Calculated properties

Crystal & Symmetry & experiment & Functional & Atomic volume [Å3/atom] \\
\hline
La5Ni2Ga3 & Cmcm & - & r2SCAN & 24.9 \\
ZnGa2Te2S2 & C2 & - & r2SCAN+rVV10 & 25.4 \\
magnesium iridium zinc silicide (MgIrZnSi) & P-3m1 & - & r2SCAN & 15.6 \\
barium zirconium hydride (Ba2ZrH8) & Pnma & - & r2SCAN & 13.7 \\
rubidium magnesium actinium chloride (RbMgAcCl6) & P-31c & - & r2SCAN+rVV10 & 32.5 \\
MoPt2-type CrNi2 & Immm & - & r2SCAN & 11.1 \\
intermetallic BaPdBi3 & Pmn2_1 & - & r2SCAN+rVV10 & 30.7 \\
bismuth neptunium telluride (BiNpTe) & P4/nmm & - & r2SCAN+rVV10 & 30.6 \\
LaIn3 & Pm-3m & - & r2SCAN & 27.1 \\
Na2CuAlF7 & Imma & - & r2SCAN & 11.8 \\
Ti2RhIr5 & Amm2 & - & r2SCAN & 14.3 \\
sodium copper manganese sulfide (NaCu3MnS4) & P-43m & - & r2SCAN & 19.2 \\
silver niobium sulfide (Ag7NbS6) & P1 & Ag7NbS6 (Pc): volume = 20.50 Å³/atom (diffraction) & r2SCAN & 21.4 \\
lithium manganese neptunium sulfide (Li2MnNpS4) & P2/m & - & r2SCAN & 19.1 \\
GaHSe & Cm & - & r2SCAN+rVV10 & 21.2 \\
gadolinium neptunium oxide (GdNpO4) & P4/mmm & - & r2SCAN+U & 12.9 \\